{"formula": "RbTlHgS2", "sg": "P2/c", "xc": "PET-OMAD-S (machine-learned potential)", "volume [Å³/atom]": 33}
{"formula": "La6AsP3Se2", "sg": "C2", "case": "biaxially strained by +2.4% in the (100) plane", "xc": "HSE06", "volume [Å³/atom]": 29}
{"formula": "Zr5NbN6", "sg": "P-6m2", "xc": "MS-PBEl", "volume [Å³/atom]": 12}
{"formula": "NbMo2Se2Te4", "sg": "P3m1", "case": "at 3 gigapascals", "xc": "rVV10", "volume [Å³/atom]": 24}
{"formula": "SrPd2SiAs", "sg": "I4mm", "xc": "r2SCAN+SOC", "volume [Å³/atom]": 19}
{"formula": "Sr2PtZn", "sg": "R3m", "xc": "r2SCAN+SOC", "volume [Å³/atom]": 33}
{"formula": "pseudowollastonite-type strontium metasilicate", "case": "biaxially strained by +1.6% in the (100) plane", "xc": "rigid-ion Morse (force field)", "volume [Å³/atom]": 16, "experiment": "unstrained SrSiO3 (C2/c): volume = 14.92 Å³/atom (293 K, diffraction)"}
{"formula": "MgZnO2", "sg": "R3m", "xc": "MACE-MPA-0+D3(BJ) (machine-learned potential)", "volume [Å³/atom]": 12}
{"formula": "TlIn4I4Br", "sg": "Immm", "xc": "PET-MAD-S 1.6 (machine-learned potential)", "volume [Å³/atom]": 41}
{"formula": "ZrCuSiP", "sg": "P4/nmm", "xc": "r²SCAN", "volume [Å³/atom]": 15}
{"formula": "CdZnSnO4", "sg": "Imma", "xc": "PET-OMat-S (machine-learned potential)", "volume [Å³/atom]": 13}
{"formula": "Zn2HgSbI3", "sg": "Pm", "xc": "r2SCAN+SOC", "volume [Å³/atom]": 38}
{"formula": "LaYAuZn", "sg": "F-43m", "xc": "LDA", "volume [Å³/atom]": 23}
{"formula": "CsIrS2", "sg": "R-3m", "xc": "r²SCAN", "volume [Å³/atom]": 22}
{"formula": "zinc silicate", "sg": "I-42m", "xc": "TM", "volume [Å³/atom]": 12, "experiment": "Zn2SiO4 (R-3): volume = 12.42 Å³/atom (diffraction)"}
{"formula": "I8Br3Cl", "sg": "P1", "xc": "r2SCAN+D3(BJ)", "volume [Å³/atom]": 40}
{"formula": "Cu3Au-type TiIr3", "xc": "SCAN+rVV10", "volume [Å³/atom]": 14, "experiment": "volume = 14.21 Å³/atom (diffraction)"}
{"formula": "BaSrIn4S4Se4", "sg": "C222", "case": "at 4 gigapascals", "xc": "PBEsol", "volume [Å³/atom]": 25}
{"formula": "ZnFe7N2", "sg": "I4/mmm", "xc": "r²SCAN", "volume [Å³/atom]": 11}
{"formula": "TiZr3O8", "sg": "I-42m", "xc": "PET-MAD-S 1.6+D3(BJ) (machine-learned potential)", "volume [Å³/atom]": 11}
{"formula": "Rb2TaMnF6", "sg": "Fm-3m", "xc": "HSE06", "volume [Å³/atom]": 16}
{"formula": "In4Al2As3P3", "sg": "P3m1", "xc": "r²SCAN", "volume [Å³/atom]": 25}
{"formula": "Ta4Al3", "sg": "P6/mmm", "xc": "r2SCAN+SOC", "volume [Å³/atom]": 17}
{"formula": "RuCuNiAl3", "sg": "P3m1", "xc": "r²SCAN", "volume [Å³/atom]": 13}